crystal	space group	case	measured	method	remark	result
Rh$_3$CuZn$_2$(010) surface	#65	film 6.3 angstroms in thickness	-	DFT (r2SCAN)	-	work function φ 4.93 eV
La$_5$Ga$_4$Al(101) surface	#123	film 10.9 angstroms in thickness	-	r2SCAN+SOC	doubtful: it includes the strain energy of another functional's geometry	surface energy per unit area 1.12 J m⁻²
MgLaCuZn	F-43m	(110) surface, 4.9 Å film	-	hybrid DFT (HSE06)	-	calculated band gap 0.00 eV
SrNiO$_3$	#221	neutral Ni vacancy, 40-atom host supercell	-	PBEsol+DMFT	-	highest long-lived on-site d-electron moment in the paramagnetic (PM) phase 0.204 μB; maximum instantaneous local moment of a d shell 1.267 μB
Y$_3$TaPd$_{12}$	#123	neutral Pd vacancy (site 3 of 5), 32-atom simulation cell, with respect to the elemental phases	-	r2SCAN+SOC	doubtful: it includes the strain energy of another functional's geometry	formation energy E$_f$ 1.84 eV
Hf$_2$CrRh(110) surface	#123	film 9.0 angstroms in thickness	-	DFT-PBEsol	-	calculated band gap 0.00 eV
Ni$_3$Si$_4$(11-20) surface	#166	film 9.0 angstroms in thickness	-	MVS	-	mean density of states in a window of roughly ±0.2 eV centred on E$_F$ 0.346 states/eV per atom
VWB$_4$	#47	-	-	r2SCAN-L	doubtful: it includes the strain energy of another functional's geometry	excess enthalpy over a mechanical mixture of P6/mmm VB$_2$ and P6/mmm WB$_2$ -4.462 meV atom⁻¹
Be4SeTe3	P-4m2	P substituting for Se, 1 in 8	-	BEEF-vdW	doubtful	substitution energy 1.63 eV
cubic perovskite KFeF$_3$	-	Ba at the K position, 1 of 8 replaced	-	DFT (r2SCAN)	-	a 4.130 Å; average bond length at the dopant site (12 nearest neighbors) 2.881 Å
Zr$_3$Ti$_2$Ag(101) surface	#123	film 11.9 angstroms in thickness	-	hybrid DFT (HSE06)	-	mean density of states in a window of roughly ±0.2 eV centred on E$_F$ 0.708 states/eV per atom
In4BiSb3	I4mm	-	-	DFT (r2SCAN)	doubtful: it relaxed to a cell whose proportions differ from the given one's by over 8%	mean density of states in a window of roughly ±0.4 eV centred on E$_F$ 0.330 states/eV per atom; excess enthalpy over a mechanical mixture of P4/nmm InBi and P4/nmm InSb 1.018 meV atom⁻¹
Pt$_7$In	#225	Ga at the In position, 1 of 8 replaced	-	DFT-PBEsol	-	mean density of states in a window of roughly ±0.4 eV centred on E$_F$ 1.146 states/eV per atom
GaSF	#58	-	-	DFT (r2SCAN)	-	effective mass of electrons 0.36 m0
NbPt$_2$	#71	-	volume = 15.60 Å³/atom (diffraction)	DFT (r2SCAN)	-	volume per atom 15.8 Å3/atom
RuCu$_3$Zn$_4$	#123	-	-	DFT (r2SCAN)	-	a 3.936 Å; c 6.554 Å